Computed values

Within GGA-PBEsol, dicobalt germanide in No. 62 (-1.6% uniaxial strain along [010]) is found to have a cell volume per atom of 11.0 A^3/atom.
KPtF3 in No. 221 was studied in PET-MAD-S 1.6 (machine-learned potential), where its cell volume per atom equals 16.1 A^3/atom.
BaPbScNbO6 in No. 146 was studied in SevenNet-0 (machine-learned potential), where its cell volume per atom equals 14.3 A^3/atom.
When Li3NbO4 (I-43m) is measured, the volume is 9.30 Å³/atom (295 K, diffraction). Within PET-OMAD-S (machine-learned potential), lithium orthoniobate in No. 217 is found to have a cell volume per atom of 9.2 A^3/atom.
Within GGA-PBEsol, Na3InCl6 in R3 (at 2 GPa) is found to have a cell volume per atom of 23.1 A^3/atom.
In the lab, Ge (Fd-3m) shows a volume of 22.64 Å³/atom (298 K, diffraction). 4H-germanium was studied in r²SCAN, where its cell volume per atom equals 22.7 A^3/atom.
Within GGA-PBEsol, V3PO7 in R3m (spins parallel) is found to have a cell volume per atom of 11.5 A^3/atom.
Within SCAN+rVV10, In3Ga2NAs4 in Cm is found to have a cell volume per atom of 22.8 A^3/atom.
ZrPdSi in No. 62 (at 6 GPa) was studied in HSE, where its cell volume per atom equals 15.8 A^3/atom.
Within GGA-PBEsol, Ti3VSiC2 in No. 63 is found to have a cell volume per atom of 11.9 A^3/atom.
Y3RuGa3Ge2 in No. 189 was studied in PET-MAD-S 1.6 (machine-learned potential), where its cell volume per atom equals 19.7 A^3/atom.
Within r2SCAN+rVV10, TiNb2WSe8 in No. 25 is found to have a cell volume per atom of 22.0 A^3/atom.